WC-type NbN, under 9 GPa pressure / DFT (PBEsol) / volume 10 Å3/atom [lab value: NbN (P-6m2) at ambient pressure: volume 10.44 Å³/atom (diffraction)]
Li2FeO3 (space group C2/m) / DFT (PBEsol) / volume 8 Å3/atom
PbRu2SnO6 (space group R3) / DFT (PBE) (remark: doubtful: it relaxed to a cell whose proportions differ from the given one's by over 8%) / volume 13 Å3/atom
TiIrCo2 (space group P4/mmm) / DFT-LDA / volume 12 Å3/atom
B3PSb2 (space group P3m1), +2% biaxial strain in the (0001) plane / SevenNet-0 (machine-learned potential) / volume 17 Å3/atom
ZnCdW2O6 (space group R32), -3% biaxial strain in the (0001) plane / DFT (PBEsol) / volume 11 Å3/atom
SiGe3O8 (space group C2) / SevenNet-l3i5 (machine-learned potential) / volume 16 Å3/atom
Au3Se2 (space group P-421m) / PET-MAD-S 1.6 (machine-learned potential) / volume 23 Å3/atom